Simulation summary

* Ti4NH3 (Cmmm): r²SCAN volume 9.2 Å^3/atom
* PrFeSi (P4/nmm): GGA-PBE volume 19.6 Å^3/atom
* Mo2NiCuP4 (P-3m1): r²SCAN volume 13.9 Å^3/atom
* KCr3S3 (P6_3/m): r²SCAN volume 20.8 Å^3/atom
* Na2SiN2 (Ibam): HSEsol volume 12.2 Å^3/atom
* La2Cd2(CN2)5 (C2/m): r²SCAN volume 14.3 Å^3/atom
* LuMn2 (Cmcm): r²SCAN volume 18.3 Å^3/atom
* KCr2F7 (Imma): r2SCAN+U volume 14.2 Å^3/atom
* ScPtGa (P-62m): r²SCAN volume 17.3 Å^3/atom
* C2H2N3Cl (P21): r2SCAN+D4 volume 13.2 Å^3/atom
* AgFeCl5 (P2_1/m): r2SCAN+rVV10 volume 27.5 Å^3/atom
* Be3(AsO4)2·2H2O (C2/c): r2SCAN+rVV10 volume 9.6 Å^3/atom [measured: volume = 9.80 Å³/atom (120 K, diffraction)]